* ScCa2C3 (#71), on the lattice of Ca2ScO3: DFT-PBEsol mean density of states in a window of roughly ±0.2 eV centred on EF 1.064 states/eV per atom, Drude plasma energy ħω_p averaged over directions 4.949 eV, (ρλ)_avg over directions 7.233 10⁻¹⁶ Ω m²
* WSiC2 (#26): SevenNet-0 (machine-learned potential) E_form 0.11 eV per atom
* Li2NaI3Br6 (#12): DFT-PBEsol theoretical density 3.854 g/cm3, mean distance to the closest neighbouring atom 2.734 angstrom, lattice parameter a 7.403 angstrom, lattice parameter b 12.90 angstrom, c 8.505 angstrom, β (conventional cell) 107.9 degrees
* MoMgN2 (#194): PET-OMAD-S (machine-learned potential) average volume per atom 9.6 Å3/atom [lab value: volume = 9.68 Å³/atom (298 K, diffraction)]
* monoclinic BiBaO3 (#12): BLYP (remark: doubtful: it includes the strain energy of another functional's geometry) E_form -1.80 eV per atom
* Zr2TeSe (#74): r2SCAN+D3(BJ) average volume per atom 23.5 Å3/atom
* NaIF2 (#194): DFT (LDA) lowest ω_opt(Γ) (< 0 if imaginary) -86.63 cm^-1
* CuPtTiMg (#216): SOGGA11 (remark: without LO-TO splitting) highest optical phonon frequency at Γ 292 cm^-1
* antiperovskite HgMn3N (#221): DFT-PBEsol (remark: not the ground state) E_form -0.12 eV per atom
* α-GeTe (#160), +0.5% biaxial strain in the (0001) plane: DFT (r2SCAN) lowest ω_opt(Γ) (< 0 if imaginary) 101.5 cm^-1, phonon thermal conductivity along the c-axis at 300 K 1.738 W/m·K [lab value: unstrained GeTe (R3m): thermal conductivity = 4.4 W/(m K)]
* BiAgBaTe3 (#11): PET-MAD-S 1.6 (machine-learned potential) lowest ω_opt(Γ) (< 0 if imaginary) 29.26 cm^-1, directionally averaged lattice thermal conductivity κL at 300 K 0.675 W/m·K, mean phonon thermal conductivity κph at 300 K, excluding phonon-isotope scattering 0.676 W/m·K
* Mg6Sr2BaN6 (#162): DFT-PBEsol static dielectric constant 21.3
* Cu2Au2Ag (#12): hybrid DFT (HSE06) mean density of states in a window of roughly ±0.4 eV centred on EF 0.220 states/eV per atom, highest zone-center phonon frequency of the computed cell 165.7 cm^-1, alloy formation enthalpy from the C2/m parent compounds Au3Cu2 and Ag3Cu2 -23.88 meV per atom
* Zn3YMg2 (#123): hybrid DFT (HSE06) bulk modulus B0 53 GPa
* HgW8 (#139), +3.6% uniaxial strain along [001]: HISS average volume per atom 16.4 Å3/atom
* Nb6RuIr (Pm-3): hybrid DFT (HSE06) theoretical band-gap energy 0.00 eV